DFT results

Crystal  Symmetry  Theory  Remark  Highest zone-center phonon [cm-1]  expt.
ordered RbZn<sub>0.5</sub>Hg<sub>0.5</sub>F<sub>3</sub>  Fm-3m  PBEsol  without LO-TO splitting  480  -
Mg2La2Sb2As  I4/mmm  PBEsol  without LO-TO splitting  480  -
Ag<sub>3</sub>NbS<sub>2</sub>Se<sub>2</sub>  Cmm2  PBEsol  without LO-TO splitting  386  -
MoCr<sub>4</sub>Al  F-43m  PET-OMat-S (machine-learned potential)  without LO-TO splitting  402  -
Sn<sub>4</sub>HgSe<sub>2</sub>Te<sub>3</sub>  R3m  PET-OMAD-S (machine-learned potential)  without LO-TO splitting  135  -
ReVNb2S8  #44  r2SCAN+D3(BJ)  without LO-TO splitting  452  -
silica (SiO<sub>2</sub>)  P6<sub>2</sub>22  PBEsol  without LO-TO splitting  1179  SiO2 (P42/mnm): highest zone-centre phonon = 966.2 cm⁻¹ (Raman)
Mn<sub>3</sub>FeCo<sub>4</sub>  Pmmm  MEAM (force field)  without LO-TO splitting  317  -